First-principles data

With DFT-r2SCAN, we obtain for SnZnTi (space group P6₃/mmc) a V/N of 17.9 Å³ per atom. Calculations on LaSiNbO₆ (space group P-31c) with SevenNet-l3i5 (machine-learned potential) yield a V/N of 12.9 Å³ per atom. With DFT-PBEsol, we obtain for rhodplumsite (Pb₂Rh₃S₂) ((0001) in-plane biaxial strain of +0.8%) a V/N of 18.7 Å³ per atom. Calculations on CrS (space group P6₃/mmc) with DFT-r2SCAN yield a V/N of 15.3 Å³ per atom. Experimentally, it has a volume of 14.81 Å³/atom (diffraction). Calculations on CS2 (space group Cmce) (at 0.5 GPa) with SCAN+rVV10 yield a V/N of 23.6 Å³ per atom. Calculations on AlGaP₂ (space group P3m1) ((0001) in-plane biaxial strain of -2%) with DFT (LDA) yield a V/N of 19.5 Å³ per atom. With SCAN, we obtain for UCdO4 (space group Cmmm) (+1.6% uniaxial strain along [001]) a V/N of 14.2 Å³ per atom. Experiment gives unstrained UCdO4 (Cmmm) a volume of 14.09 Å³/atom (diffraction). With PET-OMAD-S+D3(BJ) (machine-learned potential), we obtain for WSSe (space group P-6m2) (ordering with P-6m2 symmetry, 7% of pairs unlike) a V/N of 17.6 Å³ per atom.